First-principles data

compound, space group, case, method, remark, result, experiment
PtCo2Ni, P3m1, -0.8% uniaxial strain along [1-100], DFT (PBEsol), -, mean transverse strain ε_trans 0.233 %, -
Mg2Cr2Zr2O9, P-3c1, -, PBE+U, -, E_f -3.13 eV/atom, -
B2S2Te, I41md, at 3 GPa, HSE06@PBE, -, theoretical lowest direct bandgap 2.706 eV, -
WGe, No. 187, -, DFT (PBEsol), -, bulk modulus 215 GPa, -
HfTaSe₄, No. 164, +1.2% shear strain between [11-20] and [0001], rev-vdW-DF2, -, theoretical E_gap 0.00 eV, -
Mg2Cu3Zn, R-3m, -, MACE-MPA-0 (machine-learned potential), -, C44 36.53 GPa, -
InScO₃, No. 12, -, SevenNet-l3i5 (machine-learned potential), -, mean atomic volume 13.1 Å³ per atom, -
PbSnSTe, No. 25, -, SCAN, -, theoretical E_gap 0.00 eV, -
MgBi2TiO6, R-3, -, DFT (PBEsol), doubtful, electron band mass 1.03 m_0, -
ordered W₀.₂₅Mo₀.₇₅C, No. 44, -, DFT (PBEsol), -, first-shell C bond distance (max.) 2.191 angstrom, -
Ba₃Ca₃AlBiO₂, No. 115, -, SevenNet-0 (machine-learned potential), -, lowest zone-center optical phonon frequency (negative if imaginary) -73.94 1/cm, -
Ca₃TiCP₂, No. 187, -, DFT (PBE), -, mass density 2.570 g/cm³; ⟨d_NN⟩ 2.601 angstrom; length of lattice vector a 3.796 angstrom; c-axis length 12.53 angstrom; average nearest-neighbor distance at the 6-coordinate P site 2.823 angstrom, -
TlSbHf2O6, Amm2, -, DFT (PBEsol), -, mean atomic volume 14.0 Å³ per atom, -
ordered MoS₁.₅Se₀.₅, No. 11, +0.5% uniaxial strain along [010], GFN1-xTB (tight binding), doubtful: it relaxed to a cell whose proportions differ from the given one's by over 8%, electron band mass 0.84 m_0, -
HfFe5Sn2Ge2, Cm, +2% biaxial strain in the (100) plane, PET-OMat-S (machine-learned potential), -, strain energy 8.161 meV atom⁻¹; mean in-plane stress (negative in compression) 3.861 GPa, -
In3GaN4, Pm, +1% biaxial strain in the (001) plane, PBEsol+D3(BJ), -, strain energy 1.996 meV atom⁻¹; mean in-plane stress (negative in compression) 2.196 GPa, -
niobium phosphide (NbP), No. 194, -, r2SCAN meta-GGA, -, density of states N(E) averaged over approximately E_F ± 0.2 eV 0.701 states/eV per atom, -
scandium aluminate (ScAlO₃), No. 161, at 4 GPa, rigid-ion Morse (force field), -, mean atomic volume 9.9 Å³ per atom, "ScAlO3 (Pnma) at ambient pressure: volume = 9.30 Å³/atom (293 K, diffraction)"
Co5SbO8, R-3m, -, r2SCAN meta-GGA, -, largest single-site spin moment (m_max) 2.680 Bohr magnetons, -
YAl3N4, Cmmm, -, DFT (PBE), -, orientationally averaged effective hole mass (harmonic average) 0.457 m_0, -
ordered In₀.₅Ga₀.₅S₀.₅Se₀.₅, No. 187, at 6 GPa, MACE-MPA-0+D3(BJ) (machine-learned potential), without LO-TO splitting, highest Γ-point phonon frequency 339 1/cm, -
niobium indium carbide MAX phase, No. 194, +0.75% biaxial strain in the (11-20) plane, r2SCAN meta-GGA, -, strain perpendicular to the (112̄0) plane -0.459 %, -
LuScO2Br2, P4mm, -2.4% biaxial strain in the (001) plane, PBE+D3(BJ), -, strain perpendicular to the (001) plane 2.059 %, -
ordered Sn₀.₂₅Ge₀.₇₅S, No. 12, -3% biaxial strain in the (001) plane, r2SCAN meta-GGA, -, mean atomic volume 20.4 Å³ per atom, -